r2SCAN+D3(BJ) run on monoclinic Se8 Sn3 Ti1 (space group P2/m) finished: cell parameter a = 6.586 angstrom, b = 3.761 angstrom, unit-cell edge length c = 12.25 angstrom, volumetric mass density = 5.670 g cm⁻³, mean distance to the closest neighbouring atom = 2.654 angstrom, lattice angle β of the conventional cell = 90.55 deg
DFT-r2SCAN run on InTe-II, uniaxial strain ∥ [111]: -2% finished: cell parameter a = 6.217 angstrom, volumetric mass density = 6.703 g cm⁻³, mean distance to the closest neighbouring atom = 3.109 angstrom, minimum first-shell distance around In = 3.109 angstrom, maximum first-shell In–neighbour separation r_max = 3.109 angstrom, mean lateral strain ε_lat = 0.714 % [experiment: unstrained InTe (Fm-3m): a = 6.177 Å (298 K); unstrained InTe (tetragonal, I4/mcm): density 6.29 g/cm³]
DFT-r2SCAN run on tetragonal Cu3 Ni1 (space group I4/mmm) finished: cell parameter a = 3.571 angstrom, unit-cell edge length c = 6.981 angstrom, volumetric mass density = 9.301 g cm⁻³, mean distance to the closest neighbouring atom = 2.497 angstrom, shortest interatomic distance involving Ni = 2.497 angstrom
DFT-r2SCAN run on tetragonal Mn2 V1 Zn1 (space group P4/mmm) (remark: doubtful) finished: cell parameter a = 3.094 angstrom, unit-cell edge length c = 5.831 angstrom, volumetric mass density = 6.729 g cm⁻³, mean distance to the closest neighbouring atom = 2.619 angstrom, average nearest-neighbor distance around Zn (CN = 14) = 2.814 angstrom
DFT-r2SCAN run on In7PAs6 (space group R3m), -1% uniaxial strain along [11-20] finished: cell parameter a = 4.300 angstrom, unit-cell edge length c = 73.84 angstrom, volumetric mass density = 5.447 g cm⁻³, mean distance to the closest neighbouring atom = 2.619 angstrom, minimum first-shell distance around In = 2.563 angstrom, maximum first-shell In–neighbour separation r_max = 2.645 angstrom
DFT-HSE06 run on trigonal In3 Na3 S5 Se1 (space group P31m) finished: cell parameter a = 6.626 angstrom, unit-cell edge length c = 6.841 angstrom, volumetric mass density = 4.167 g cm⁻³, mean distance to the closest neighbouring atom = 2.698 angstrom, minimum first-shell distance around Na = 2.880 angstrom, maximum first-shell Na–neighbour separation r_max = 2.966 angstrom
DFT-PBEsol run on tetragonal Br1 Cd2 Cl1 F4 Rb2 (space group I4mm), 1 GPa finished: cell parameter a = 5.961 angstrom, unit-cell edge length c = 12.69 angstrom, volumetric mass density = 4.324 g cm⁻³, mean distance to the closest neighbouring atom = 2.380 angstrom, minimum first-shell distance around F = 2.214 angstrom, maximum first-shell F–neighbour separation r_max = 2.220 angstrom
DFT-r2SCAN run on CuO (space group P42/mmc), -2.4% uniaxial strain along [001] finished: cell parameter a = 2.925 angstrom, unit-cell edge length c = 5.003 angstrom, volumetric mass density = 6.172 g cm⁻³, mean distance to the closest neighbouring atom = 1.924 angstrom, minimum first-shell distance around O = 1.924 angstrom, maximum first-shell O–neighbour separation r_max = 1.924 angstrom [experiment: unstrained CuO (C2/c): density 6.35 g/cm³ (298 K)]
DFT-r2SCAN run on CaNi2P4 (space group I4/mmm) finished: cell parameter a = 6.630 angstrom, unit-cell edge length c = 5.203 angstrom, volumetric mass density = 4.086 g cm⁻³, mean distance to the closest neighbouring atom = 2.309 angstrom
DFT-r2SCAN run on tetragonal Al1 In1 N2 (space group I4̄2d) finished: cell parameter a = 4.709 angstrom, unit-cell edge length c = 9.183 angstrom, volumetric mass density = 5.540 g cm⁻³, mean distance to the closest neighbouring atom = 1.964 angstrom, minimum first-shell distance around In = 2.165 angstrom, maximum first-shell In–neighbour separation r_max = 2.165 angstrom
DFT-HSE06 run on rhombohedral Ba2 S1 Se1 (space group R3̄m), uniaxial strain ∥ [0001]: -1.6% finished: cell parameter a = 4.629 angstrom, unit-cell edge length c = 22.23 angstrom, volumetric mass density = 4.658 g cm⁻³, mean distance to the closest neighbouring atom = 3.235 angstrom, minimum first-shell distance around Ba = 3.217 angstrom, maximum first-shell Ba–neighbour separation r_max = 3.287 angstrom
DFT-r2SCAN run on alpha-quartz SiO₂ (space group P3₂21), 3 GPa finished: cell parameter a = 4.805 angstrom, unit-cell edge length c = 5.332 angstrom, volumetric mass density = 2.807 g cm⁻³, mean distance to the closest neighbouring atom = 1.609 angstrom, minimum first-shell distance around O = 1.609 angstrom, maximum first-shell O–neighbour separation r_max = 1.615 angstrom [experiment: SiO2 (quartz, P3221) at ambient pressure: a = 4.91, c = 5.41 Å (powder, natural mineral in iron ore, XRD Rietveld refinement); SiO2 (α-quartz (low quartz), P3121) at ambient pressure: density 2.65 g/cm³]
DFT-r2SCAN run on tetragonal In1 Ir2 Si1 Sr2 (space group P4mm) finished: cell parameter a = 4.349 angstrom, unit-cell edge length c = 7.728 angstrom, volumetric mass density = 7.984 g cm⁻³, mean distance to the closest neighbouring atom = 2.715 angstrom, average nearest-neighbor distance around In (CN = 4) = 2.717 angstrom
DFT-HSE06 run on tetragonal As4 Be1 Cd1 Si2 (space group I4̄), uniaxial strain ∥ [001]: -2.25% finished: cell parameter a = 5.632 angstrom, unit-cell edge length c = 10.68 angstrom, volumetric mass density = 4.679 g cm⁻³, mean distance to the closest neighbouring atom = 2.352 angstrom, minimum first-shell distance around Si = 2.347 angstrom, maximum first-shell Si–neighbour separation r_max = 2.380 angstrom
HSE06+D3 run on monoclinic Ca1 Cl1 I1 (space group C2/m), 2 GPa finished: cell parameter a = 13.54 angstrom, b = 4.262 angstrom, unit-cell edge length c = 7.198 angstrom, volumetric mass density = 3.523 g cm⁻³, mean distance to the closest neighbouring atom = 2.833 angstrom, minimum first-shell distance around I = 3.076 angstrom
DFT-r2SCAN run on rhombohedral Al1 As1 S1 Zn1 (space group R3m) finished: cell parameter a = 3.930 angstrom, unit-cell edge length c = 19.07 angstrom, volumetric mass density = 3.893 g cm⁻³, mean distance to the closest neighbouring atom = 2.358 angstrom
DFT-r2SCAN run on chalcopyrite-type CuPN₂, uniaxial strain ∥ [001]: -3.6% finished: cell parameter a = 4.526 angstrom, unit-cell edge length c = 7.415 angstrom, volumetric mass density = 5.359 g cm⁻³, mean distance to the closest neighbouring atom = 1.758 angstrom, minimum first-shell distance around Cu = 2.107 angstrom, maximum first-shell Cu–neighbour separation r_max = 2.107 angstrom [experiment: unstrained CuPN2 (I-42d): a = 4.503, c = 7.616 Å (powder X-ray diffraction)]
DFT-r2SCAN run on hexagonal Li1 O1 (space group P6̄2m) finished: cell parameter a = 5.307 angstrom, unit-cell edge length c = 3.953 angstrom, volumetric mass density = 2.371 g cm⁻³, mean distance to the closest neighbouring atom = 1.759 angstrom [experiment: Li1 O1 (P63/mmc): density 2.3 g/cm³]
DFT-r2SCAN run on rhombohedral Ba1 Pd1 Zn2 (space group R3̄m), (0001) plane strained biaxially by +2.4% finished: cell parameter a = 4.526 angstrom, unit-cell edge length c = 16.88 angstrom, volumetric mass density = 6.233 g cm⁻³, mean distance to the closest neighbouring atom = 2.796 angstrom, minimum first-shell distance around Ba = 3.240 angstrom, maximum first-shell Ba–neighbour separation r_max = 3.839 angstrom
DFT-r2SCAN run on orthorhombic As2 Mo1 Ta1 (space group Imm2), (100) plane strained biaxially by -2% finished: cell parameter a = 3.434 angstrom, b = 3.360 angstrom, unit-cell edge length c = 11.35 angstrom, volumetric mass density = 10.82 g cm⁻³, mean distance to the closest neighbouring atom = 2.565 angstrom, minimum first-shell distance around As = 2.559 angstrom
r2SCAN+rVV10 run on orthorhombic Cl2 O2 W1 (space group Pmc2₁), (100) plane strained biaxially by -1% finished: cell parameter a = 7.999 angstrom, b = 3.826 angstrom, unit-cell edge length c = 7.548 angstrom, volumetric mass density = 4.122 g cm⁻³, mean distance to the closest neighbouring atom = 1.976 angstrom, minimum first-shell distance around W = 1.754 angstrom [experiment: unstrained Cl2 O2 W1 (phase not stated): density 4.67 g/cm³]
DFT-r2SCAN run on rhombohedral Mg2 S7 Zn5 (space group R3m) finished: cell parameter a = 3.858 angstrom, unit-cell edge length c = 66.56 angstrom, volumetric mass density = 3.483 g cm⁻³, mean distance to the closest neighbouring atom = 2.352 angstrom
r2SCAN+D3(BJ) run on 2H-VS₂ finished: cell parameter a = 3.168 angstrom, unit-cell edge length c = 12.06 angstrom, volumetric mass density = 3.648 g cm⁻³, mean distance to the closest neighbouring atom = 2.351 angstrom
r2SCAN+D3(BJ) run on trigonal Hf1 S2 Se2 Ti1 (space group P3̄m1), 6 GPa finished: cell parameter a = 3.498 angstrom, unit-cell edge length c = 11.16 angstrom, volumetric mass density = 6.292 g cm⁻³, mean distance to the closest neighbouring atom = 2.510 angstrom, average nearest-neighbor distance at the 6-coordinate Hf site = 2.500 angstrom
DFT-r2SCAN run on CuAl2-type FeGe₂, (110) plane strained biaxially by +0.8% finished: cell parameter a = 5.946 angstrom, unit-cell edge length c = 4.948 angstrom, volumetric mass density = 7.637 g cm⁻³, mean distance to the closest neighbouring atom = 2.537 angstrom, minimum first-shell distance around Fe = 2.474 angstrom, maximum first-shell Fe–neighbour separation r_max = 2.574 angstrom [experiment: unstrained FeGe2 (CuAl2 type, I4/mcm): a = 5.899 Å; unstrained FeGe2 (tetragonal, I4/mcm): density 7.7 g/cm³]
DFT-r2SCAN run on NbZn2Ga (space group P4/mmm) finished: cell parameter a = 3.878 angstrom, unit-cell edge length c = 3.982 angstrom, volumetric mass density = 8.136 g cm⁻³, mean distance to the closest neighbouring atom = 2.742 angstrom, minimum first-shell distance around Ga = 2.742 angstrom, maximum first-shell Ga–neighbour separation r_max = 2.779 angstrom
r2SCAN+rVV10 run on hexagonal GeSb4Te7 (space group P-3m1), +1.6% uniaxial strain along [1-100] finished: cell parameter a = 4.317 angstrom, unit-cell edge length c = 23.90 angstrom, volumetric mass density = 6.313 g cm⁻³, mean distance to the closest neighbouring atom = 3.008 angstrom, minimum first-shell distance around Sb = 2.995 angstrom, maximum first-shell Sb–neighbour separation r_max = 3.182 angstrom [experiment: unstrained GeSb4Te7 (hexagonal, P-3m1): a = 4.21, c = 23.65 Å; unstrained GeSb4Te7 (trigonal, P-3m1): density 6.503 g/cm³ (calculated from lattice parameters)]
DFT-r2SCAN run on chalcopyrite ZnSiN₂, (001) plane strained biaxially by +0.5% finished: cell parameter a = 4.466 angstrom, unit-cell edge length c = 8.255 angstrom, volumetric mass density = 4.901 g cm⁻³, mean distance to the closest neighbouring atom = 1.822 angstrom, minimum first-shell distance around N = 1.747 angstrom, maximum first-shell N–neighbour separation r_max = 1.747 angstrom
DFT-HSE06 run on triclinic As2 Be1 Ge2 P2 Zn1 (space group P1) finished: cell parameter a = 5.427 angstrom, b = 5.428 angstrom, unit-cell edge length c = 6.619 angstrom, volumetric mass density = 4.498 g cm⁻³, mean distance to the closest neighbouring atom = 2.269 angstrom
DFT-r2SCAN run on Sc2RuIn (space group P4/mmm), at 1.5 GPa finished: cell parameter a = 3.287 angstrom, unit-cell edge length c = 7.060 angstrom, volumetric mass density = 6.659 g cm⁻³, mean distance to the closest neighbouring atom = 2.846 angstrom [experiment: Sc2RuIn (P4/mmm) at ambient pressure: a = 3.303, c = 7.052 Å (293 K, diffraction)]
DFT-r2SCAN run on NiCuAl (space group Cmcm), -2.4% biaxial strain in the (010) plane finished: cell parameter a = 2.993 angstrom, b = 12.06 angstrom, unit-cell edge length c = 3.767 angstrom, volumetric mass density = 7.292 g cm⁻³, mean distance to the closest neighbouring atom = 2.409 angstrom, minimum first-shell distance around Ni = 2.409 angstrom
DFT-r2SCAN run on HfZrPt2Ga4 (space group Amm2), at 12 GPa finished: cell parameter a = 6.222 angstrom, b = 4.162 angstrom, unit-cell edge length c = 9.644 angstrom, volumetric mass density = 12.48 g cm⁻³, mean distance to the closest neighbouring atom = 2.536 angstrom, minimum first-shell distance around Zr = 2.763 angstrom